First-principles data

Li$_{2}$TaSbN$_{4}$ (space group C2/m, monoclinic)
functional: MACE-MPA-0 (machine-learned potential)
V/N: 11.3 Å^3/atom

Pb$_{7}$Bi$_{4}$Se$_{13}$ (space group C2/m, monoclinic), uniaxial strain ε = -0.5% along [100]
functional: PET-OMAD-S (machine-learned potential)
V/N: 28.5 Å^3/atom
experiment: unstrained Pb7Bi4Se13 (C2/m): volume 28.80 Å³/atom (300 K, diffraction)